First-principles data

With PBE+D3, we obtain for alpha-NaS (at 1 GPa) a V/N of 21 A^3/atom. When NaS (R-3m) at ambient pressure is measured, the volume is 26.23 Å³/atom (diffraction).

Calculations on FeCoPdNi in Pmmm (under uniaxial strain of -1% in the [100] direction) with MACE-MPA-0 (machine-learned potential) yield a V/N of 12 A^3/atom.

Calculations on ordered InSe0.75S0.25 in P-6m2 with PBE+D3(BJ) yield a V/N of 28 A^3/atom.

Calculations on SrZn2Sb2 in P-3m1 with RPBE yield a V/N of 29 A^3/atom. Experiment gives it a volume of 27.06 Å³/atom (diffraction).

Calculations on Ga3O4 in Fd-3m with MACE-MPA-0 (machine-learned potential) yield a V/N of 11 A^3/atom.

With DFT-LDA, we obtain for Ni3Pb2 in R-3m a V/N of 16 A^3/atom.

Calculations on cotunnite HfO2 in Pnma (at 3 GPa) with PET-OMAD-S (machine-learned potential) yield a V/N of 10 A^3/atom. As measured, HfO2 (P21/c) at ambient pressure has a volume of 11.53 Å³/atom (diffraction).

With PBE+rVV10L, we obtain for hcp Al in P63/mmc a V/N of 17 A^3/atom. Experiment gives Al (Fm-3m) a volume of 16.41 Å³/atom (diffraction).

With Stillinger-Weber (force field), we obtain for cubic CdSe in F-43m a V/N of 28 A^3/atom. In the lab, CdSe (P63mc) shows a volume of 28.05 Å³/atom (diffraction).

With PET-MAD-S 1.6+D3(BJ) (machine-learned potential), we obtain for Sb2Te3 in R-3m a V/N of 33 A^3/atom. Experimentally, it has a volume of 31.97 Å³/atom (302 K, diffraction).

Calculations on ordered AlP0.5As0.5 in R3m (under uniaxial strain of +3% in the [0001] direction) with PET-MAD-S 1.6+D3(BJ) (machine-learned potential) yield a V/N of 22 A^3/atom.

With optB88-vdW, we obtain for NbMoN2 in Pmm2 ((001) biaxial strain, ε = -1.2%) a V/N of 10 A^3/atom.